Calculated properties

Compound; Space group; Case; measured; Functional; V/N [Å³/atom]
SbAlP2; P-4m2; at 2 GPa; -; SCAN; 24.1
cubic Ga; Pa-3; -; Ga (Cmcm): volume 18.63 Å³/atom (220 K, diffraction); PBEsol; 18.1
hexagonal BaSn2; P6/mmm; -; BaSn2 (P-3m1): volume 34.65 Å³/atom (293 K, diffraction); PET-OMat-S (machine-learned potential); 37.0
tetragonal AlCrGa2Rh4; P4/mmm; P = 9 GPa; -; PBEsol; 12.8
triclinic Br6CsGa; P1; -; -; r2SCAN; 40.1
CoNiV2Sb4; P-3m1; +0.75% biaxial strain in the (0001) plane; -; PET-OMAD-S (machine-learned potential); 17.8
α-Bi; -; -2% isotropic strain within the (10-10) plane; unstrained Bi (R-3m): volume 34.99 Å³/atom (4 K, diffraction); r2SCAN; 35.8
orthorhombic Hg4MgSeTe4; Imm2; -; -; PBEsol; 33.2
tetragonal CsFrH2Pt; P4/nmm; -; -; PBEsol; 25.4
tetragonal AlRh2Ta; P4/mmm; -; -; r2SCAN; 14.4
C7H9NO2S; P1; -; volume 10.14 Å³/atom (295 K, diffraction); HSE06+D3; 9.6
orthorhombic MgNiZn10; Imm2; -; -; PET-OMat-S (machine-learned potential); 14.6
orthorhombic Mg2O3Pd; Immm; -; -; r2SCAN; 10.1
tetragonal GaIn4Sc5; P4/mmm; -; -; r2SCAN; 21.6
tetragonal AlBiGa2N4; I-4; -; -; r2SCAN-L; 13.2
rhombohedral Al2As5BGa2; R3m; -; -; GFN1-xTB (tight binding); 20.9
cristobalite-type GeO2; P41212; +2.4% isotropic strain within the (100) plane; unstrained GeO2 (P42/mnm): volume 9.23 Å³/atom (diffraction); HSE06; 16.3
antifluorite Cl6K2Sn; -; -0.75% strain applied along the [110] axis; unstrained Cl6K2Sn (Fm-3m): volume 27.64 Å³/atom (diffraction); PET-MAD-S 1.6 (machine-learned potential); 27.7
trigonal Cd2S2SeZn; P3m1; P = 6 GPa; -; PBEsol; 21.9
rhombohedral Hg2S5Zn3; R3m; -3% strain applied along the [1-100] axis; -; PBEsol; 21.4
monoclinic NbO6Pb2Y; C2/m; +2.4% isotropic strain within the (001) plane; -; HSE06; 14.6
orthorhombic CCoCrFeY; Pmmm; -1.5% isotropic strain within the (001) plane; -; LDA; 11.4
monoclinic Hf3S4Te2; C2/m; -; -; HSE06+D3(BJ); 24.5
rhombohedral GeS3Se3Sn2; R3; -; -; r2SCAN+rVV10; 23.5
monoclinic FeOSe; P21/c; P = 10 GPa; -; PET-OMat-S (machine-learned potential); 14.2
triclinic CuInSSe; P1; P1 site ordering, fraction of unlike pairs = 58%; -; r2SCAN; 22.9
cubic LaO3Ti; Pm-3m; -; volume 12.05 Å³/atom (diffraction); r2SCAN; 12.2
ZnCd3STe3; P3m1; -; -; HSE06; 31.3
rhombohedral CuInSTe; R3m; -; -; rSCAN; 25.9
Ti3NbC2N2; R3m; -3% uniaxial strain along [11-20]; -; HSE06; 9.8
monoclinic Cd2CuInS4; Cm; -; -; LDA; 22.1
orthorhombic Cl2F3ISi; Cmce; P = 0.5 GPa; -; PET-MAD-S 1.6+D3(BJ) (machine-learned potential); 21.6